{"formula": "CuKRbBr₄", "sg": "I4̄m2", "xc": "r2SCAN", "volume [Å³/atom]": 38}
{"formula": "Nb₂Zr₂HfN₅", "sg": "Immm", "case": "biaxial ε_∥ = +2%, (001) plane", "xc": "PBEsol", "volume [Å³/atom]": 11}
{"formula": "Bi2O2S", "sg": "I4/mmm", "xc": "WC", "volume [Å³/atom]": 18}
{"formula": "IrRe₃", "sg": "I4/mmm", "case": "biaxial ε_∥ = -2%, (001) plane", "xc": "PBEsol", "volume [Å³/atom]": 14}
{"formula": "Cu2CoSn", "sg": "Fm-3m", "xc": "PBEsol", "volume [Å³/atom]": 13}
{"formula": "Al₃P₂As", "sg": "P3m1", "case": "+1% uniaxial strain parallel to [0001]", "xc": "GFN1-xTB (tight binding)", "volume [Å³/atom]": 22}
{"formula": "InN", "sg": "F-43m", "xc": "LDA", "volume [Å³/atom]": 15, "observed": "InN (P63mc): volume = 15.39 Å³/atom (diffraction)"}
{"formula": "PbReO3", "sg": "P63mc", "xc": "MACE-MPA-0 (machine-learned potential)", "remark": "doubtful: it relaxed to a cell whose proportions differ from the given one's by over 8%", "volume [Å³/atom]": 16}
{"formula": "HfTiVN3", "sg": "P3m1", "xc": "SevenNet-l3i5 (machine-learned potential)", "volume [Å³/atom]": 10}
{"formula": "MoRuN₂", "sg": "P4/mmm", "xc": "PBEsol", "volume [Å³/atom]": 10}
{"formula": "ordered NaTa₀.₅Nb₀.₅O₃", "sg": "R3", "case": "biaxial ε_∥ = -1.5%, (0001) plane", "xc": "PBE", "volume [Å³/atom]": 12}
{"formula": "ordered W₀.₅Mo₀.₅Te₂", "sg": "P6̄m2", "xc": "LDA", "volume [Å³/atom]": 24}